## cubic Nb3W in Fm-3m, #225
DFT-PBEsol results
remark: without LO-TO splitting
highest-frequency Γ mode without LO–TO splitting: 237 cm⁻¹

## hexagonal YHBrI in P63mc, #186, P = 1 GPa
rVV10 results
remark: without LO-TO splitting
highest-frequency Γ mode without LO–TO splitting: 1009 cm⁻¹

## Be5Cu in F-43m
MACE-MPA-0 (machine-learned potential) results
remark: without LO-TO splitting
highest-frequency Γ mode without LO–TO splitting: 860 cm⁻¹

## tetragonal YC2 in I4/mmm, +2% uniaxial strain along [110], other dimensions held
DFT (r2SCAN) results
remark: without LO-TO splitting
highest-frequency Γ mode without LO–TO splitting: 1680 cm⁻¹

## hexagonal Gd2O3 in P-3m1, +1.12% shear strain between [1-100] and [0001]
DFT-PBEsol results
remark: without LO-TO splitting
highest-frequency Γ mode without LO–TO splitting: 473 cm⁻¹
observed: unstrained Gd2O3 (Ia-3): highest zone-centre phonon = 569 cm⁻¹ (powder, Raman)

## cubic RuNiCuGa in F-43m, #216
optB88-vdW results
remark: without LO-TO splitting
highest-frequency Γ mode without LO–TO splitting: 237 cm⁻¹

## hexagonal phosphorus trichloride in P63, #173, P = 0.5 GPa
HSE06+D3 results
remark: without LO-TO splitting
highest-frequency Γ mode without LO–TO splitting: 516 cm⁻¹

## dehydroxylated pyrophyllite (Al2Si4O11) in P-1, #2
HSE06+D3(BJ) results
remark: without LO-TO splitting
highest-frequency Γ mode without LO–TO splitting: 1152 cm⁻¹

## La2InGe in P4/mmm
PET-MAD-S 1.6 (machine-learned potential) results
remark: without LO-TO splitting
highest-frequency Γ mode without LO–TO splitting: 137 cm⁻¹

## hexagonal SrZnGa4 in P6/mmm, #191
DFT-PBEsol results
remark: without LO-TO splitting
highest-frequency Γ mode without LO–TO splitting: 184 cm⁻¹

## Mg2Zn2SnPbO8 in C2/m, on the lattice of Mg2Zn2SnGeO8
DFT (r2SCAN) results
remark: without LO-TO splitting
highest-frequency Γ mode without LO–TO splitting: 700 cm⁻¹

## tetragonal Hf2MoAu in P4/mmm, #123
PET-OMat-S (machine-learned potential) results
remark: without LO-TO splitting
highest-frequency Γ mode without LO–TO splitting: 193 cm⁻¹

## fluorite-type PtSn2
DFT-PBEsol results
remark: without LO-TO splitting
highest-frequency Γ mode without LO–TO splitting: 144 cm⁻¹

## orthorhombic Ge3N2O3 in Cmcm, #63, using the Ti3N2O3 cell parameters
DFT (r2SCAN) results
remark: without LO-TO splitting
highest-frequency Γ mode without LO–TO splitting: 760 cm⁻¹

## monoclinic LaY3Pd4O10 in Pm, #6, +2.4% (001) biaxial strain
DFT (r2SCAN) results
remark: without LO-TO splitting
highest-frequency Γ mode without LO–TO splitting: 587 cm⁻¹

## tetragonal MgPd4Zn2Ga in P4/mmm, #123
hybrid DFT (HSE06) results
remark: without LO-TO splitting
highest-frequency Γ mode without LO–TO splitting: 278 cm⁻¹